Computed values

| crystal | space group | case | measured | method | remark | result |
|---|---|---|---|---|---|---|
| tetragonal GaNi₂CaSi | I4mm | - | - | DFT (PBEsol) | - | electron-phonon resistivity at 300 K 15.1 μΩ cm |
| orthorhombic GaSc₂YN₄ | Pmm2 | - | - | DFT (PBEsol) | - | V/N 14.2 Å³/atom |
| orthorhombic SrO₂ | Cmcm | -3% strain applied along the [100] axis | - | DFT (r2SCAN) | - | lowest zone-centre optic mode frequency (negative when imaginary) 80.30 cm⁻¹; mean electronic dielectric constant ε∞ 2.676; polarization-averaged long-wavelength refractive index 1.636 |
| tetragonal Bi₂O₂Se | I4/mmm | pressurized to 2.5 GPa | Bi2O2Se (I4/mmm) at ambient pressure: Poisson's ratio = 0.36, longitudinal speed of sound = 3541 m/s, transverse speed of sound = 1637 m/s | DFT (r2SCAN) | - | second-order elastic constant C33 142.5 GPa; second-order elastic constant C44 17.02 GPa; VRH Poisson's ratio 0.341; longitudinal wave velocity of the polycrystalline aggregate 3.876 km/s; transverse acoustic velocity vT in polycrystalline form 1.904 km/s; Debye temperature ΘD from the average sound velocity 242.3 K |
| orthorhombic GaRhCo₅Mo | Pmmm | - | - | DFT (r2SCAN) | doubtful: the reference from which the result counts may be unsound | heat of formation 0.03 eV atom⁻¹ |
| monoclinic CdAg₂GeS₃Se | Cm | - | - | DFT (r2SCAN) | - | conduction-band effective mass 0.14 m_e |
| LaInGe | C2/m | - | - | optB86b-vdW | - | calculated bandgap 0.00 eV |
| MgAcGeBr | R-3m | - | - | vdW-DF2 | - | heat of formation -1.22 eV atom⁻¹ |
| tetragonal HfAsBi | P4/nmm | - | - | hybrid DFT (HSE06) | - | calculated bandgap 0.00 eV |
| trigonal MgZn₂BaSi₂O₈ | P3̄ | - | - | hybrid DFT (HSE06) | - | calculated smallest direct gap 5.613 eV |
| trigonal MoTi₃Hf₂N₆ | P3̄m1 | - | - | BEEF-vdW | - | V/N 10.5 Å³/atom |
| tetragonal ordered Sc₀.₅In₀.₅N | P4/nmm | - | - | rSCAN | - | conduction-band effective mass 0.35 m_e |
| AlGaTe2 | P4/mmm | - | - | HISS | - | density of states within about 0.4 eV of the Fermi energy 0.325 states/eV per atom; highest Γ-point phonon frequency of the simulation cell 144.8 cm⁻¹ |
| Hf4Co | I4/m | at 6 GPa | - | DFT (r2SCAN) | - | density of states within about 0.2 eV of the Fermi energy 0.933 states/eV per atom |
| Lu3AgO6 | P-1 | - | - | DFT (r2SCAN) | - | lowest zone-centre optic mode frequency (negative when imaginary) 90.35 cm⁻¹ |
| hexagonal HfGe | P6₃/mmc | initialized in the wurtzite phase | HfGe (Pnma): resistivity = 160 μΩ cm (polycrystal, 293 K, four-probe) | DFT (r2SCAN) | - | electron-phonon resistivity at 300 K 22.9 μΩ cm |